Computed values

crystal	symmetry	case	method	remark	result	experiment
NbRu3Ge2	P4/mmm	(110) surface, 10.6 Å film	TASK	-	DOS near EF (about ±0.2 eV) 0.366 states/eV per atom	-
YZnGa3	I4mm	-	DFT (PBEsol)	-	K0 82 GPa	-
Cs2Cu2SSe	Amm2	-	DD-RSH-CAM	-	calculated widest DOS gap near the Fermi level EF 4.057 eV; calculated E_LUMO − E_HOMO 4.057 eV	-
(100)-oriented HfRh2Al5 surface	I4/mmm	10.1 Å film	HSE06 hybrid DFT	-	calculated electronic band gap 0.00 eV	-
GeSe2	Fdd2	-	DFT (PBEsol)	-	cell parameter a 12.41 angstrom; b-axis length 23.57 angstrom; cell parameter along the c axis 7.100 angstrom; crystal density 4.425 g/cm3; avg. NN distance rNN 2.374 angstrom; average distance between Ge and its 4 nearest neighbours 2.379 angstrom	GeSe2 (amorphous): density 4.16 g/cm³ (293 K)
Mo3S2Se4	Cm	nanosheet, 1 layer	rVV10	-	calculated minimum direct band gap 1.470 eV	-
Hf3TiS8	R-3m	nanosheet, 3 layers	HSE06+D3	-	cleaving energy 0.25 J/m²	-
Mg2Co3Ga	-	(10-10)-oriented film, about 8 Å thick (on the ordered crystal's own axes), with Fe for the outermost Co	HSE06 hybrid DFT	-	net spin moment 0.99 μB/atom	-
SrAu5Ga	I-4m2	(100) surface, 3.6 Å film	DFT-LDA	-	E_vac − EF 5.03 eV	-
VS2N3Cl2	P-1	Va_N^{×} defect (next to 1 S and 1 V), 32-atom cell	r2SCAN+D3(BJ)	-	total spin moment per cell 1 Bohr magnetons; highest spin moment of any atom 0.964 Bohr magnetons	-
(100)-oriented BaGa2Ge2 surface	I4/mmm	13.4 Å film	WC	-	E_vac − EF 3.77 eV	-
CdTe	P42/mnm	(101) surface, 11.9 Å film	vdW-DF-cx	-	electron affinity χ 3.80 eV	CdTe (F-43m): electron affinity 4.28 eV
Nb3ReSe8	Cm	nanosheet, 1 layer	r2SCAN meta-GGA	-	calculated electronic band gap 0.20 eV	-
Cu2MnZrS4	Fmm2	Zn_Cu defect, 1 in 8	HSE06 hybrid DFT	doubtful	total spin moment per cell 0.000 Bohr magnetons; highest spin moment of any atom 4.323 Bohr magnetons	-
La2Sc4Ge3O2	I4/mmm	-	MACE-MPA-0 (machine-learned potential)	-	average volume per atom 20.9 Å^3/atom	-
Ti5Si3	P63/mcm	Sn substituting for Si, 1 in 12	r2SCAN meta-GGA	-	energy of substitution 1.49 eV	-
Ca4ZnO5	I4	-	SevenNet-l3i5+D3(BJ) (machine-learned potential)	-	modulus of rigidity (Hill average) 64.03 GPa; Hill Young's modulus EH 161.1 GPa; C11 206.9 GPa; C12 83.75 GPa; C13 59.87 GPa; C33 183.1 GPa	-
double perovskite Ca2FeSbO6	-	Co_Fe defect, 1 in 4	r2SCAN meta-GGA	not the ground state	energy of substitution 1.57 eV	-
SrNi2F6	P-31m	-	WC	doubtful	conduction-band effective mass 4.97 m_0	-
(11-20)-oriented YAgOSe surface	R-3m	5.9 Å film	DFT-LDA	doubtful: the cells may differ in a second way, such as a distortion that only some of them made, so their differences needn't come from the stated change	calculated minimum direct band gap 1.387 eV	-
(100)-oriented Mn2Pt5Zn surface	Pbam	13.6 Å film	HSE06 hybrid DFT	doubtful: it includes the strain energy of another functional's geometry	surface energy σ 2.02 J/m²	-
NbSe2Cl2	P-1	sheet, 1 layer	DFT-LDA	-	electron affinity χ 4.34 eV	-
TaIrNiZn	I-4m2	Fe_Ir defect, 1 in 8	r2SCAN meta-GGA	-	cell parameter a 3.897 angstrom; cell parameter along the c axis 7.230 angstrom; average distance from the dopant site to its 12 nearest neighbors 2.649 angstrom; per-atom volume change ΔV/V0 -0.994 %	-
Y2ScZr3N6	C2/m	-	DFT (PBEsol)	-	average volume per atom 12.4 Å^3/atom	-
(110)-oriented Hf2VPt surface	P4/mmm	6.9 Å film	DFT (PBEsol)	doubtful	DOS near EF (about ±0.2 eV) 1.236 states/eV per atom; spin polarization ratio near the Fermi energy 2.36 %; highest spin moment of any atom 1.750 Bohr magnetons	-
Fe2CoSnN	P4/mmm	N_Sn^{×} defect, 30-atom cell	DFT (PBEsol)	-	spin polarization ratio near the Fermi energy -17.88 %; total spin moment per cell 18.83 Bohr magnetons; highest spin moment of any atom 1.447 Bohr magnetons	-
MgNbIrNi	F-43m	Co_Ir defect, 1 in 8	MS-B86bl	-	DOS near EF (about ±0.4 eV) 0.843 states/eV per atom	-
(110)-oriented MgAuSb surface	F-43m	13.7 Å film	DFT-LDA	-	DOS near EF (about ±0.2 eV) 0.221 states/eV per atom	-
SnPt11Al4	Pm	close pair	DFT (PBEsol)	doubtful	E_int of the pair (< 0 for attraction) 0.749 eV	-
CuIn5S4Se4	P-42m	Sb substituting for Se, 1 in 8	r2SCAN meta-GGA	-	energy of substitution 1.84 eV	-
ScHfCoZn	P4mm	-	PET-OMat-S (machine-learned potential)	-	formation energy per atom -0.34 eV atom⁻¹	-
BaCa2P2	P-3m1	Va_Ca^{×} defect, 45-atom cell	evGW0@r2SCAN	-	calculated widest DOS gap near the Fermi level EF 1.513 eV	-